DFT results

Compound; Space group; Case; Functional; Cell volume per atom [Å^3/atom]; observed
Bi2ScAlO6; P4/mmm; at 8 gigapascals; r2SCAN; 11.5; -
FeMoSi2; P2_1; -; MACE-MPA-0 (machine-learned potential); 13.0; -
antifluorite potassium oxide; -; uniaxially strained by +0.8% along [111]; LDA; 19.8; unstrained K2O (Fm-3m): volume 22.22 Å³/atom (diffraction)
Cu2GaAl3; Pmmm; -; PBE; 16.5; -
β-silicon nitride; -; uniaxially strained by -2% along [1-100]; PBEsol+D3(BJ); 10.3; unstrained Si3N4 (P63/m): volume 10.40 Å³/atom (295 K, diffraction)
LiHNb2O6; R3; -; MACE-MPA-0 (machine-learned potential); 10.3; -
Mn2Fe3Ni5; P2/m; -; MACE-MPA-0 (machine-learned potential); 11.6; -
zinc-blende ZnSe; F-43m; (110) plane strained biaxially by -0.75%; Stillinger-Weber (force field); 22.6; unstrained ZnSe (F-43m): volume 22.76 Å³/atom (diffraction)
demicheleite-(Br) (bismuth sulfobromide); -; (100) plane strained biaxially by +3%; PBE+D3(BJ); 27.7; unstrained BiSBr (Pnma): volume 26.00 Å³/atom (diffraction)
NiPt; R-3m; -; PBEsol; 13.0; -
ZrMoPt4Si6; Pm; -1.5% uniaxial strain along [001]; PBEsol; 15.1; -
tantalum phosphide; P-6m2; (11-20) plane strained biaxially by -2.25%; PBE; 15.5; -
Li2TaNbO6; R-3; uniaxially strained by +1.5% along [11-20]; PBE; 10.9; -
YSc2InN4; P2/m; (001) plane strained biaxially by +1.2%; PBEsol; 12.5; -
rock-salt lanthanum monosulfide; Fm-3m; at 3 gigapascals; PBEsol; 23.7; LaS (Fm-3m) at ambient pressure: volume 24.24 Å³/atom (diffraction)
TiGeSi; F222; -; PBEsol; 14.6; -
YAu2; I4/mmm; -; PBEsol; 20.2; -
InGaSeTe; P-3m1; (0001) plane strained biaxially by +1%; PBE+D3(BJ); 30.0; -
Ba2ZrTiO6; Pmm2; -; PET-OMat-S (machine-learned potential); 14.4; -
Sn3HfZr2O9; Cmmm; -; PBE; 14.5; -
CdZnSeTe; R3m; uniaxially strained by +1.5% along [1-100]; PET-MAD-S 1.6 (machine-learned potential); 28.8; -
Zr2VRu3Si3; Amm2; -3% uniaxial strain along [100]; PBEsol; 14.7; -
InB3N2As2; R3m; at 16 gigapascals; PBEsol; 11.2; -
GaP; R-3m; +0.75% biaxial strain in the (0001) plane; PBEsol; 20.4; unstrained GaP (F-43m): volume 20.24 Å³/atom (diffraction)
Fe2WMoO8; P2; (010) plane strained biaxially by +1.6%; PET-OMat-S (machine-learned potential); 11.9; -
PbSnBr6; P312; -; r2SCAN+D3(BJ); 35.9; -
Hg2SSe; P3m1; -; MACE-MPA-0 (machine-learned potential); 29.1; -
TaNbN2; Imm2; -; r2SCAN; 10.8; -
half-Heusler MgNiBi; F-43m; -; PBEsol; 19.6; -
SiGe; P6_3mc; -; GFN1-xTB (tight binding); 23.0; -
Ga3PAs2; Imm2; -; WC; 22.2; -
Pd2BiSb; P-6m2; -; PBE; 22.2; -